DFT results

We ran PBE0@PBE on ordered Ge0.5Si2.5N4 (I-4, #82) (4 GPa) and found that its theoretical minimum direct energy gap is 6.222 eV.
We ran MACE-MPA-0 (machine-learned potential) on Co9NbTa2 (P4/mmm, #123) and found that its bulk modulus B_0 is 239 GPa.
We ran DFT-PBEsol on Fe4TaCa (F-43m, #216) and found that its mass density is 8.927 g/cm^3, its nearest-neighbor distance averaged over all atoms is 2.578 angstrom, its lattice parameter along the a axis is 6.915 angstrom and its average distance from the Ta site to its 16 nearest neighbors is 2.898 angstrom.
We ran DFT (LDA) on thortveitite-type indium digermanate (C2/m, #12) and found that its electron effective mass is 0.23 mₑ.
We ran DFT-PBEsol on CuZrSi2 (P4/nmm, #129) and found that its cell volume per atom is 15.1 Å³/atom.
When TiHfAlCuO6 (R3, #146) is calculated with DFT (r2SCAN), the cell volume per atom is 10.3 Å³/atom.
We ran PET-OMat-S (machine-learned potential) on PbHfO3 (lead hafnium oxide) (P4mm, #99) (-0.8% uniaxial strain parallel to [001]) and found that its ΔE vs. the undeformed cell is 0.473 meV/atom and its σ (uniaxial, tension positive) is -1.337 GPa.
As measured, unstrained ZnS (phase not stated) has a band gap of 3.7 eV (298 K). When 10H-ZnS (P63mc) (-1.6% biaxial strain in the (0001) plane) is calculated with DFT-PBE, the theoretical energy band gap is 2.06 eV.
We ran MACE-MPA-0 (machine-learned potential) on Sr2AlTaO6 (C2/m) and found that its cell volume per atom is 12.1 Å³/atom.
When ZnSe2 (zinc diselenide) (P63/mmc, #194) is calculated with DFT-PBEsol (remark: doubtful), the average DOS within approximately ±0.2 eV of the Fermi level is 0.686 states/eV per atom.
When AlBN2 (P-3m1, #164) (2 GPa) is calculated with PBE0@PBE, the theoretical energy band gap is 3.90 eV.
When HfTiO4 (orthorhombic alpha-PbO2 type, disordered, Pbcn) is measured, the formation enthalpy is -2034 kJ/mol (powder, 298 K, oxide-melt solution calorimetry with tabulated oxide enthalpies). When ordered Hf0.5Ti0.5O2 (Pc, #7) is calculated with SevenNet-0 (machine-learned potential), the ΔH_f is -3.32 eV atom⁻¹.
When ordered Sn0.4Si0.1Ge0.5 (Imm2, #44) (+3% uniaxial strain parallel to [010]) is calculated with DFT-PBE, the average DOS within approximately ±0.2 eV of the Fermi level is 0.122 states/eV per atom, the ΔE vs. the undeformed cell is 5.719 meV/atom and the σ (uniaxial, tension positive) is 2.083 GPa.
When NiPtCoCu (Pmmm, #47) is calculated with vdW-DF-C09 (remark: doubtful: it includes the strain energy of another functional's geometry), the ΔH_f is 0.04 eV atom⁻¹.
When B4N3P (Pmm2, #25) is calculated with PBE+D3(BJ), the minimum optical phonon frequency ω_min at the Γ point (imaginary modes negative) is -203.3 cm^-1.
When TiHfPb2O6 (Pmm2, #25) is calculated with DFT-PBE, the minimum optical phonon frequency ω_min at the Γ point (imaginary modes negative) is -45.37 cm^-1 and the mean electronic dielectric constant ε_∞ is 6.292.